First-principles data

Ga3PSb2 (C222) was studied in LDA, where its calculated VBM–CBM gap equals 0.21 eV.
Within r2SCAN, Ta5TiC6 (C2/m) is found to have a V/N of 11.0 Å³ per atom.
Within WC, CuAl2Se4 (Fd-3m) is found to have a V/N of 20.7 Å³ per atom.
Within PW91, B2 NiAl (+2% uniaxial strain along [111]) is found to have a V/N of 12.2 Å³ per atom. In experiments on unstrained NiAl (Pm-3m), the volume is 11.96 Å³/atom (diffraction).
Sr2TiNbO6 (P4/mmm) was studied in SevenNet-l3i5 (machine-learned potential), where its formation enthalpy equals -2.95 eV atom⁻¹.
Within PBE, ordered MgSn0.5Ge0.5O3 (R3) (remark: doubtful) is found to have a directionally averaged hole effective mass (harmonic mean) of 2.087 m_0.
Within PBEsol, ordered HfGe0.5Si0.5O4 (I-4) (remark: doubtful) is found to have a directionally averaged hole effective mass (harmonic mean) of 1.422 m_0.
Within PBEsol, NbW2CN2 (Cm) (+1.5% biaxial strain in the (001) plane) is found to have a mean density of states in a window of roughly ±0.2 eV centred on EF of 0.303 states/eV per atom, an elastic strain energy of 10.38 meV per atom and an average in-plane stress (tensile positive) of 10.59 GPa.